We ran CAM-B3LYP on HfSiC2 in Pmc21 and found that its theoretical widest gap near the Fermi level is 3.688 eV and its theoretical gap between filled and empty levels is 3.688 eV.
We ran vdW-DF-C09 on Ba2HgS3 in Pnma and found that its theoretical widest gap near the Fermi level is 1.532 eV and its theoretical gap between filled and empty levels is 1.532 eV.
We ran DFT (PBEsol) on stannite Cu2CdSnTe4 and found that its theoretical widest gap near the Fermi level is 0.349 eV and its theoretical gap between filled and empty levels is 0.000 eV.
When Rb3K2AgSb2 in R-3m, no. 166 is calculated with LAK, the theoretical widest gap near the Fermi level is 1.296 eV and the theoretical gap between filled and empty levels is 1.296 eV.
We ran hybrid DFT (HSE06) on antimony replacing tellurium in Li2BaSiTe4 in I-42m, no. 121 (1 in 16) (remark: doubtful) and found that its theoretical widest gap near the Fermi level is 0.766 eV.
When MnGa2O4 in I-4, no. 82 is calculated with hybrid DFT (HSE06), the theoretical widest gap near the Fermi level is 2.716 eV, the theoretical gap between filled and empty levels is 2.716 eV and the largest spin moment on one atom is 4.542 μB. Experimentally, MnGa2O4 (spinel, Fd-3m) has an ordered moment of 3.6 μB (for Mn, Mn2+ on tetrahedral A sites, neutron diffraction).
We ran hybrid DFT (HSE06) on a neutral Si vacancy (site 1 of 7) in Ge9Si7 in Cm (48-atom cell) and found that its theoretical widest gap near the Fermi level is 0.395 eV and its theoretical gap between filled and empty levels is 0.000 eV.
We ran hybrid DFT (HSE06) on zinc replacing silicon in β-NaFeO2-type MgSiN2 (1 in 8) and found that its theoretical widest gap near the Fermi level is 3.706 eV, its theoretical gap between filled and empty levels is 0.984 eV, its net spin moment of the cell is 2 μB and its largest spin moment on one atom is 0.460 μB. When undoped MgSiN2 (wurtzite-type superstructure, orthorhombic, Pna21) is measured, the band gap is 5.6 eV (powder, X-ray absorption and emission spectroscopy).
When SnGe4O9 in C2, no. 5 is calculated with DFT (r2SCAN), the theoretical widest gap near the Fermi level is 3.738 eV and the theoretical gap between filled and empty levels is 3.738 eV.
When neutral selenium on the lead site (site 4 of 4) in Pb8S5Se3 in P-1, no. 2 (32-atom cell) is calculated with hybrid DFT (HSE06), the theoretical widest gap near the Fermi level is 0.731 eV and the theoretical gap between filled and empty levels is 0.731 eV.
We ran r²SCAN+D3(BJ)-ATM on cadmium replacing gallium (site 1 of 2) in Sr3GaSb3 in P21/c, no. 14 (1 in 8) and found that its theoretical widest gap near the Fermi level is 0.557 eV and its theoretical gap between filled and empty levels is 0.000 eV.
When Cs2Se2O5 in P1, no. 1 is calculated with HSEsol, the theoretical widest gap near the Fermi level is 5.123 eV and the theoretical gap between filled and empty levels is 5.123 eV.
When barium replacing strontium in SrSnO3 in Imma, no. 74 (1 in 6) is calculated with hybrid DFT (HSE06), the theoretical widest gap near the Fermi level is 3.291 eV and the theoretical gap between filled and empty levels is 3.291 eV. Measurements on undoped SrSnO3 (perovskite, Pnma) find an optical gap of 4.06 eV.
When a neutral sodium-site vacancy (site 2 of 2) in Na2ScAgF6 in R3, no. 146 (30-atom cell) is calculated with DD-RSH-CAM (remark: doubtful), the theoretical widest gap near the Fermi level is 5.289 eV.
When In3Ga3P4As2 in Pmm2 is calculated with DD-RSH-CAM, the theoretical widest gap near the Fermi level is 1.266 eV and the theoretical gap between filled and empty levels is 1.266 eV.
We ran hybrid DFT (HSE06) on a neutral oxygen-site vacancy (6-fold site) in Sr2AlBiO6 in I4/m, no. 87 (30-atom cell) and found that its theoretical widest gap near the Fermi level is 0.966 eV and its theoretical gap between filled and empty levels is 0.905 eV.
We ran hybrid DFT (HSE06) on sodium replacing magnesium in MgPt3O6 in Cmmm, no. 65 (1 in 6) and found that its theoretical widest gap near the Fermi level is 1.465 eV and its theoretical gap between filled and empty levels is 0.000 eV.
When a neutral magnesium-site vacancy (site 1 of 2) in Mg5ZnO6 in R32, no. 155 (48-atom cell) is calculated with DFT (LDA) (remark: doubtful: the moment doesn't fit the electron count, so bands are partly filled on this k-mesh), the theoretical widest gap near the Fermi level is 2.770 eV and the theoretical gap between filled and empty levels is 0.000 eV.
We ran HSEsol on Rh substituting for Mg in MgCN2 in R-3m (1 in 16) and found that its theoretical widest gap near the Fermi level is 1.719 eV, its theoretical gap between filled and empty levels is 1.226 eV, its net spin moment of the cell is 1 μB and its largest spin moment on one atom is 0.687 μB.
We ran hybrid DFT (HSE06) on Zn substituting for Cu in Cu2CdGeS2Se2 in C2 (1 in 8) (remark: doubtful) and found that its theoretical widest gap near the Fermi level is 1.032 eV.
We ran hybrid DFT (HSE06) on Sc3PdAg3O8 in C2/m and found that its theoretical widest gap near the Fermi level is 2.403 eV and its theoretical gap between filled and empty levels is 2.403 eV.
When manganese replacing gallium (site 3 of 4) in InGa4N5 in Cm, no. 8 (1 in 12) is calculated with PBE0-1/3 (remark: doubtful), the theoretical widest gap near the Fermi level is 2.890 eV and the theoretical gap between filled and empty levels is 2.890 eV. When In0.20Ga0.80N (alloy, P63mc) is measured, the band gap is 2.4 eV (film, 298 K, n-type, corrected for Fermi energy using interpolated electron mass, resonant Raman scattering).
We ran hybrid DFT (HSE06) on α-UOF4 and found that its theoretical widest gap near the Fermi level is 4.768 eV and its theoretical gap between filled and empty levels is 4.768 eV.
We ran hybrid DFT (HSE06) on Pb5SnSSe5 in P1, no. 1 and found that its theoretical widest gap near the Fermi level is 0.646 eV and its theoretical gap between filled and empty levels is 0.646 eV.